HSE run on Sr2ScRhO6 (#225) finished: calculated E_gap = 0.10 eV
HSE run on SnVF5 (#71) finished: calculated E_gap = 3.42 eV
HSE run on BaVOF4 (#29) finished: calculated E_gap = 3.09 eV
r²SCAN+U run on Na2NiPtO4 (#10) finished: calculated E_gap = 1.40 eV
r²SCAN run on YSc3Cu2 (#26) finished: calculated E_gap = 0.00 eV
HSE run on WO(P2O7) (#62) finished: calculated E_gap = 3.54 eV
HSE run on BaSrAmSbO6 (#2) finished: calculated E_gap = 2.88 eV
r²SCAN run on AuCm3O6 (#2) finished: calculated E_gap = 1.22 eV
HSE run on SrMgGe2O6 (#15) finished: calculated E_gap = 5.02 eV
HSE run on NH4CrF4 (P42/mbc) finished: calculated E_gap = 5.13 eV
GW (G₀W₀@r²SCAN) run on CdTe (P6422) finished: calculated E_gap = 1.04 eV [experimental value: CdTe (phase not stated): band gap 1.44 eV (298 K, one of two phases listed, phase not identified)]
HSE run on Ag2CdSiSe3S (#8) finished: calculated E_gap = 1.52 eV
HSE run on RbTl3Br4 (Cmmm) finished: calculated E_gap = 3.09 eV
HSE run on C7H3NF2 (P-1) finished: calculated E_gap = 4.48 eV
r²SCAN run on Cu6AuGa (#187) finished: calculated E_gap = 0.00 eV
HSE run on Sr3CaSn4O12 (Pm) finished: calculated E_gap = 3.68 eV
HSE run on MgTi2O5 (#15) finished: calculated E_gap = 4.35 eV [experimental value: MgTi2O5 (alloy, Cmcm): band gap 3.4 eV]
HSE run on KPbB5O9 (#14) finished: calculated E_gap = 5.96 eV
r²SCAN+U run on MgSc2V2O8 (#5) finished: calculated E_gap = 1.13 eV
HSE run on Ba2CaBi2 (#36) finished: calculated E_gap = 1.36 eV
HSE run on AgCN (#160) finished: calculated E_gap = 4.16 eV
r²SCAN+U+rVV10 run on Cs3CuCl5 (#97) finished: calculated E_gap = 1.02 eV
r²SCAN run on DyPaMoO6 (#102) (remark: 4f levels left out) finished: calculated E_gap = 0.48 eV
r²SCAN run on SrRhCu (#74) finished: calculated E_gap = 0.00 eV
HSE run on NaLaSn2Se4 (#10) finished: calculated E_gap = 1.39 eV
r²SCAN+rVV10 run on K10O3Br4 (#139) finished: calculated E_gap = 1.31 eV
HSE run on KMnP3O9 (#146) finished: calculated E_gap = 5.30 eV
HSE run on Bi2TeO5 (#14) finished: calculated E_gap = 3.13 eV [experimental value: Bi2TeO5 (Aem2): band gap 3.21 eV]
r²SCAN run on CaAl4O7 (Pmn21) finished: calculated E_gap = 4.59 eV
HSE run on HgNiO (Cmmm) finished: calculated E_gap = 0.00 eV
r²SCAN run on CeFeSiN (#129) finished: calculated E_gap = 0.00 eV
HSE run on Ag2InSe3 (#43) finished: calculated E_gap = 0.00 eV